Computed values

In the lab, unstrained Ca3N2 (α, anti-bixbyite, Ia-3) shows a band gap of 1.55 eV. According to evGW@r²SCAN, Ca3N2 [P-3m1] (+1.2% biaxial strain in the (10-10) plane) has a calculated smallest direct gap of 3.225 eV.
Experimentally, unstrained NiAl (Pm-3m) has a volume of 11.96 Å³/atom (diffraction). According to revTPSS, B2 NiAl [Pm-3m] (+1% uniaxial strain along [110]) has a volume of 11.7 Å³ per atom.
According to HSE06, NiAs-type TiS (-1.2% uniaxial strain along [1-100]) (remark: without LO-TO splitting) has a top optical phonon of 356 cm⁻¹.
At the r²SCAN-L level, ordered Si0.5Ge0.5O2 [Cc] (+0.8% biaxial strain in the (001) plane) shows an energy relative to the unstrained cell of -0.156 meV/atom and a mean in-plane stress, positive in tension of 0.829 GPa.
According to rMS-RPBEl, HgZn7S7Se [P3m1] has a hole mass (harmonic mean over directions) of 0.383 m_e.
At the SOGGA level, Co2Ni2GePb [P4mm] shows a net moment of 0.21 μB per atom.
According to PET-OMat-S (machine-learned potential), In2Ga2As3Sb [P3m1] (+1% biaxial strain in the (0001) plane) has an energy relative to the unstrained cell of 1.638 meV/atom and a mean in-plane stress, positive in tension of 0.919 GPa.
At the r2SCAN level, Ga5As4Sb [R3m] shows a density of 5.342 g/cm³, a mean distance to the nearest neighbour of 2.468 Å, a lattice constant a of 4.075 Å, a lattice constant c of 49.94 Å and a mean distance from the Ga site to its 4 nearest neighbours of 2.497 Å.